First-principles data

crystal, space group, system, experiment, functional, calculated lowest direct bandgap [eV]
CaAl2Si2-type Cd₂BaAs₂, -, -, "band gap 0.73 eV (powder, photoluminescence)", hybrid DFT (HSE06), 0.804
Tl3AsS3, R3m, -, -, hybrid DFT (HSE06), 1.234
YLuO3, P3m1, +0.8% uniaxial strain along [0001], -, DFT (r2SCAN), 4.862
TiSnBa₂O₆, Fm3̄m, (001)-plane biaxial strain: +2%, -, DFT (LDA), 2.710